crystal, symmetry, case, functional, remark, result, experimental value
cubic Fe3O4, -, at p = 20 GPa, CHGNet 0.3.0 (machine-learned potential), without LO-TO splitting, highest Γ-point phonon frequency 639 cm-1, "Fe3O4 (cubic spinel (above Verwey transition), Fd-3m) at ambient pressure: highest zone-centre phonon = 670 cm⁻¹ (single crystal, 150 K, polarized Raman scattering)"
monoclinic ordered Sr0.5Ca1.5Si0.5Ge0.5O4, "C2, #5", -, vdW-DF-cx, doubtful: it includes the strain energy of another functional's geometry, formation enthalpy -2.95 eV/atom, -
ThCr2Si2-type SrCo2Si2, -, -, SevenNet-l3i5 (machine-learned potential), -, formation enthalpy -0.55 eV/atom, -
rhombohedral Pb2Zn3S3Te2, "R3m, #160", -, r²SCAN, without LO-TO splitting, highest Γ-point phonon frequency 299 cm-1, -
orthorhombic SnGe5, "Imm2, #44", -, OFR2, -, formation enthalpy 0.02 eV/atom, -
PtAu5, Cmmm, -, GGA-PBEsol, without LO-TO splitting, highest Γ-point phonon frequency 159 cm-1, -
monoclinic ordered Mg0.25Cd0.25Zn0.5Te0.5S0.5, "Cm, #8", -, GGA-PBEsol, -, Hill-averaged shear modulus G_H 19.98 GPa; VRH Young's modulus 53.28 GPa; maximum zone-centre phonon frequency ω_max of the modelled cell 341.7 cm-1; mixing energy relative to MgCdZn2S4 and MgCdZn2Te4 in the Cm structure 52.28 meV atom⁻¹; ν (Hill average) 0.334; longitudinal sound velocity v_l (polycrystalline) 4.098 km s⁻¹, -
rhombohedral ordered Cd0.5Hg0.5Se0.75Te0.25, "R3m, #160", -, r²SCAN, -, lattice constant a 4.434 Å; cell length c 43.29 Å; density 6.695 g cm⁻³; mean distance to the closest neighbouring atom 2.683 Å, -
monoclinic AgF2, "P21/c, #14", "biaxial ε_∥ = +1%, (001) plane", PET-OMat-S (machine-learned potential), -, lowest ω_opt(Γ) (< 0 if imaginary) 58.43 cm-1, -
cubic Ti3Si, "Pm-3m, #221", -, HSEsol, -, calculated energy band gap 0.00 eV, -
Rh2O3(II)-type Ga2O3, -, "uniaxial [001] strain of +2%, laterally clamped", DD-r2SCANH, -, calculated energy band gap 5.20 eV, "unstrained Ga2O3 (β, monoclinic): band gap = 4.6 eV (direct, approximate)"
K2BeGeTe4, I-4, +3% biaxial strain in the (001) plane, HSE, -, calculated energy band gap 1.46 eV, -
tetragonal NaLi2AgI4, "I-42m, #121", -1.5% [110] uniaxial strain, r2SCAN+D4, -, calculated minimum direct band gap 3.686 eV, -
marcasite-type RuN2, -, at p = 9 GPa, r2SCAN-L, -, D(E) averaged from about 0.2 eV below to about 0.2 eV above E_F 0.365 states/eV per atom, -
orthorhombic ordered CdS0.2Te0.8, "Imm2, #44", -, r²SCAN, without LO-TO splitting, highest Γ-point phonon frequency 258 cm-1, -
ScTi2N3, Immm, -, GGA-PBEsol, -, longitudinal sound velocity v_l (polycrystalline) 10.08 km s⁻¹; polycrystalline transverse sound velocity 6.076 km s⁻¹; elastic-constant Debye temperature T_D 934.4 K, -